rock-salt ScAs (Fm-3m): calculated and measured properties

Band gap
- calculated, r2SCAN meta-GGA: 0.00 eV
- calculated, HSE06 hybrid DFT: 0.00 eV
- calculated, AM05: 0.00 eV
- calculated, PW91: 0.00 eV
- calculated, optB88-vdW: 0.00 eV
- calculated, r2SCAN-L: 0.00 eV
- calculated, DFT-LDA: 0.00 eV
- calculated, DFT (PBE): 0.00 eV
- calculated, BLYP: 0.00 eV
- calculated, DFT (PBEsol): 0.00 eV
- calculated, WC: 0.00 eV
- calculated, LAK: 0.00 eV
- calculated, rev-vdW-DF2: 0.00 eV
- calculated, r2SCAN+SOC: 0.00 eV
- experiment: 0 eV (metallic, no gap)

Volume
- calculated, DFT-LDA: 19.22 Å³/atom
- calculated, AM05: 19.85 Å³/atom
- calculated, SOGGA: 19.68 Å³/atom
- calculated, LAK: 21.17 Å³/atom
- calculated, CHGNet 0.3.0 (machine-learned potential): 21.08 Å³/atom
- calculated, revTPSS: 20.21 Å³/atom
- calculated, DFT (PBE): 20.67 Å³/atom
- calculated, DFT (PBEsol): 19.82 Å³/atom
- calculated, HSE06 hybrid DFT: 20.45 Å³/atom
- calculated, BLYP: 21.58 Å³/atom
- calculated, r2SCAN meta-GGA: 20.51 Å³/atom
- calculated, r2SCAN-L: 20.46 Å³/atom
- calculated, PET-MAD-S 1.6 (machine-learned potential): 20.62 Å³/atom
- calculated, RPBE: 21.15 Å³/atom
- experiment: 20.39 Å³/atom (diffraction)

Formation energy
- calculated, PET-OMat-S (machine-learned potential): -1.366 eV/atom
- calculated, PET-OMAD-S (machine-learned potential): -1.419 eV/atom
- calculated, revTPSS: -1.488 eV/atom
- calculated, DFT-LDA: -1.466 eV/atom
- calculated, the RPA on formation and cohesion (on PBE's orbitals): -1.47 eV/atom
- calculated, DFT (PBEsol): -1.421 eV/atom
- calculated, PET-MAD-S 1.6 (machine-learned potential): -1.6 eV/atom
- calculated, r2SCAN meta-GGA: -1.593 eV/atom
- calculated, HSE06 hybrid DFT: -1.564 eV/atom
- calculated, MACE-MPA-0 (machine-learned potential): -1.372 eV/atom
- calculated, MS2: -1.463 eV/atom
- calculated, r2SCAN+rVV10: -1.612 eV/atom
- calculated, DFT (PBE): -1.381 eV/atom
- experiment: -268 kJ/mol, or -1.39 eV/atom (formation enthalpy, 298 K, thermochemical tables)
- experiment: -272.7 kJ/mol, or -1.413 eV/atom (formation enthalpy, NaCl type, 298 K)

Lattice constant a
- calculated, DFT (PBEsol): 5.413 Å
- calculated, DFT (PBE): 5.489 Å
- calculated, r2SCAN meta-GGA: 5.482 Å
- experiment: 5.464 Å (diffraction)

Cohesive energy
- calculated, r2SCAN meta-GGA: 5.04 eV/atom
- calculated, DFT (PBE): 4.93 eV/atom
- calculated, the RPA on formation and cohesion (on PBEsol's orbitals): 4.69 eV/atom
- calculated, r2SCAN+rVV10: 5.25 eV/atom
- calculated, the RPA on formation and cohesion (on r2SCAN's orbitals): 4.85 eV/atom
- calculated, the RPA on formation and cohesion (on PBE's orbitals): 4.71 eV/atom
- experiment: 227 kcal/mol, or 4.92 eV per atom (six-coordinate structure)
- experiment: 945 kJ/mol, or 4.9 eV per atom (heats of formation)

Resistivity at 300 K
- calculated, r2SCAN meta-GGA: 17.4 μΩ cm
- calculated, DFT (PBEsol): 14.1 μΩ cm
- experiment: 219 μΩ cm (powder, 300 K, four-lead)